- orthorhombic Mg3O4Zn (No. 25): PBE0@PBE calculated minimum direct band gap 5.185 eV
- trigonal lanthanum yttrium oxide (No. 164), -0.5% (10-10) biaxial strain: HSE06@PBE calculated minimum direct band gap 5.717 eV
- trigonal CdMgS4Zn2 (No. 156), ε_biax = +1% in the (0001) plane, all other strains zero: mBJ calculated minimum direct band gap 3.343 eV
- trigonal HgSeTeZn (No. 156), using the CdZnSeTe cell parameters: mBJ calculated minimum direct band gap 0.567 eV
- zincblende aluminum phosphide, uniaxial strain ∥ [110]: -3%: GW (G0W0 from PBE) calculated minimum direct band gap 3.980 eV; vs experiment: unstrained AlP (zincblende, F-43m): smallest direct gap = 3.62 eV (300 K, excitonic gap, photoluminescence)
- rhombohedral Ga3InO6 (No. 146), -1.6% (0001) biaxial strain: PBE0@PBE calculated minimum direct band gap 4.776 eV; vs experiment: In0.5Ga1.5O3 (alloy, monoclinic beta-Ga2O3 type (dominant), C2/m): band gap = 4.55 eV (film)
- TiSiO4 (Cmmm), +4.5% uniaxial strain along [001], other dimensions held: revPBE calculated minimum direct band gap 1.062 eV
- c-zirconia, at p = 9 GPa: GW (G0W0 from PBE) calculated minimum direct band gap 5.252 eV; vs experiment: ZrO2 (monoclinic, P21/c) at ambient pressure: smallest direct gap = 5.3 eV (electron energy loss spectroscopy)
- trigonal CdMg2O6Zn3 (No. 156), ε_biax = +2.4% in the (11-20) plane, all other strains zero: PBEsol calculated minimum direct band gap 1.054 eV
- zincblende gallium antimonide: HSE06 calculated minimum direct band gap 0.273 eV; vs experiment: band gap = 0.8 eV (80 K, optical absorption edge)
- rhombohedral AlGaO3 (No. 148), -0.8% (0001) biaxial strain: PBEsol+D3 calculated minimum direct band gap 4.287 eV; vs experiment: AlGaO3 (alloy, R-3c): band gap = 6.45 eV (film, XPS energy-loss onset)
- orthorhombic BC2N (No. 25): GW (G0W0 from PBE) calculated minimum direct band gap 3.243 eV